GFN1-xTB (tight binding) gives Ge5C3 [P-4m2] a V/N of 15.7 Å3/atom.

MACE-MPA-0 (machine-learned potential) predicts that Hf₄AlC₂As [P6̄m2] has a V/N of 16.2 Å3/atom.

DFT-HSE06 predicts that Cs3RbK2BiAs [P3m1] has a V/N of 48.6 Å3/atom.

DFT (LDA) gives In2GaPBi2 [I-4m2] a V/N of 30.4 Å3/atom.

DFT-PBEsol gives MnP-type PdSi a V/N of 14.5 Å3/atom. Measurements on it find a volume of 14.51 Å³/atom (diffraction).

EAM (force field) predicts that WAu₃ [Pmmn] has a V/N of 17.5 Å3/atom.

DFT-PBEsol predicts that SrMg₂Ag₄ [I4/mmm] (+2% uniaxial strain along [110]) has a V/N of 20.8 Å3/atom.

DFT-r2SCAN predicts that TaNbZn4Tl2 [P4/mmm] (-0.5% biaxial strain in the (110) plane) has a V/N of 17.0 Å3/atom.

HSE06+D3(BJ) predicts that XeC₂O₄F₂ [C2/m] (-3% biaxial strain in the (100) plane) has a V/N of 17.6 Å3/atom.

DFT-HSE06 gives V₈N [P4₂/mnm] a V/N of 12.1 Å3/atom.

DFT-HSE06 predicts that MgCd₂SSe₂ [Imm2] has a V/N of 26.8 Å3/atom.

DFT-PBEsol predicts that CoFe₃PtNi [Pm] has a V/N of 11.8 Å3/atom.

HSE06+D3(BJ) gives C14H14N4O4 [P-1] (at 4 GPa) a V/N of 7.9 Å3/atom. Measurements on C14H14N4O4 (P-1) at ambient pressure find a volume of 9.93 Å³/atom (298 K, diffraction).

SevenNet-l3i5 (machine-learned potential) predicts that Ca3SnF2 [Cmcm] has a V/N of 22.9 Å3/atom.

DFT-r2SCAN predicts that Mg3MnO4 [Pmmm] (-0.8% biaxial strain in the (010) plane) has a V/N of 9.6 Å3/atom.

r²SCAN+D3(BJ) gives TiTeSe₂ [Pm] (+2.4% uniaxial strain along [100]) a V/N of 23.5 Å3/atom.